DFT results

crystal	space group	system	method	remark	result	observed
AlV2C MAX phase	-	Cr dopant on an Al site (Cr_{Al}), x_Cr = 25%	DFT-LDA	-	density of states within about 0.4 eV of the Fermi energy 0.588 states/eV per atom	-
tetragonal Al5Ir4Nb	P4/mmm, tetragonal	Ge dopant on an Al site (Ge_{Al}) (site 3 of 3), 1 of 20 replaced	OFR2	doubtful: it includes the strain energy of another functional's geometry	substitutional energy 2.50 eV	-
trigonal W3TaS5Se3	P3m1, trigonal	Sb dopant on a W site (Sb_{W}) (site 1 of 3), 1 of 9 replaced	r²SCAN+D3(BJ)	-	density of states within about 0.4 eV of the Fermi energy 0.261 states/eV per atom	-
cubic Nb4SrLi3O12	Im-3, cubic	neutral Li-site vacancy (V_{Li}), 40-site supercell	HISS	-	density of states within about 0.4 eV of the Fermi energy 0.104 states/eV per atom	-
cubic BiInTi6	Pm-3, cubic	neutral He interstitial (He_{i}), 32-site supercell	GGA-PBEsol	-	density of states within about 0.4 eV of the Fermi energy 1.421 states/eV per atom	-
Ag5Cu2Al7	P-6m2	-	GGA-PBEsol	-	density of states within about 0.4 eV of the Fermi energy 0.268 states/eV per atom	-
tetragonal In2AuPd	P4/mmm, tetragonal	(110) face, slab thickness = 4.7 Å	r²SCAN	doubtful: the k-mesh, or the interpolation on it, may be too coarse	density of states within about 0.2 eV of the Fermi energy 0.279 states/eV per atom	-
trigonal ScK2CsP2O8	P-3m1, trigonal	Ca dopant on a K site (Ca_{K}), 1 of 4 replaced	r²SCAN	-	a-axis lattice constant 5.614 Å; c lattice constant 7.448 Å; average bond length at the dopant site (7 nearest neighbors) 2.626 Å; relative change in volume per atom -1.505 %	-
Ba5BiAs2	I4/mcm	neutral Bi vacancy, 32-atom cell	r²SCAN	-	average outward breathing displacement of the defect's nearest neighbours 0.084 Å; largest host-atom relaxation distance 0.509 Å	-
hexagonal CuAg3	P-6m2, hexagonal	-	r²SCAN+D4	-	heat of formation 0.09 eV/atom	-
cubic Ge5Sb3	Pm-3m, cubic	-	r²SCAN+SOC	doubtful	density of states within about 0.4 eV of the Fermi energy 0.465 states/eV per atom	-
tetragonal CuNiCo	P4/nmm, tetragonal	(100) face, slab thickness = 6.2 Å	DFT-LDA	doubtful: it includes the strain energy of another functional's geometry	γ_surf 3.15 J/m²	-
monoclinic Ga6P2As3Sb	Cm, monoclinic	(010) face, slab thickness = 6.0 Å	DFT-LDA	-	electron affinity χ 4.66 eV	-
trigonal FeOsBaO6	P312, trigonal	(11-20) face, slab thickness = 7.6 Å	HSE	-	valence band maximum below the vacuum level 5.95 eV	-
MgZn2P2	-	(11-20) film, about 8 Å thick (on the ordered crystal's own axes)	GGA-PBEsol	-	valence band maximum below the vacuum level 4.64 eV	-
Au4In10Bi	P-1	neutral Au vacancy (site 1 of 2), 30-atom cell	HSE	-	density of states within about 0.4 eV of the Fermi energy 0.345 states/eV per atom	-
tetragonal Pd2Ta	I4/mmm, tetragonal	-	PET-MAD-S 1.6 (machine-learned potential)	-	heat of formation -0.44 eV/atom	-
tetragonal ZrScMg	P4/nmm, tetragonal	neutral O interstitial (O_{i}), relative to the pure elements, supercell of 24 atoms	OFR2	doubtful: it includes the strain energy of another functional's geometry	E_f -5.69 eV	-
monoclinic SnIr2Sr2	C2/c, monoclinic	(100) face, slab thickness = 9.9 Å	r²SCAN+SOC	-	density of states within about 0.2 eV of the Fermi energy 0.804 states/eV per atom	-
monoclinic Zn4HgSTe4	Cm, monoclinic	neutral Zn-site vacancy (V_{Zn}) (next to 1 S), relative to the pure elements, supercell of 30 atoms	HSE	doubtful: it includes the strain energy of another functional's geometry	E_f 3.45 eV	-
cubic GaCu2Mn	Fm-3m, cubic	(110) face, slab thickness = 4.1 Å	SevenNet-l3i5 (machine-learned potential)	-	γ_surf 1.10 J/m²	-
hexagonal AlAgCo2	P-6m2, hexagonal	-	HSE	-	density of states within about 0.2 eV of the Fermi energy 0.323 states/eV per atom; spin polarization near the Fermi level -17.97 %; largest atomic spin magnetic moment 1.917 μB	-
orthorhombic TiNi	Pnma, orthorhombic	(010) face, slab thickness = 6.1 Å	r²SCAN+rVV10	-	E_vac − E_F 4.45 eV	-
angelellite (Fe4As2O11)	P-1, triclinic	-	HSE	not the ground state	a-axis lattice constant 5.068 Å; cell length b 6.497 Å; c lattice constant 6.648 Å	a = 6.461, b = 6.594, c = 5.036 Å (X-ray diffraction, on the paper's own axes)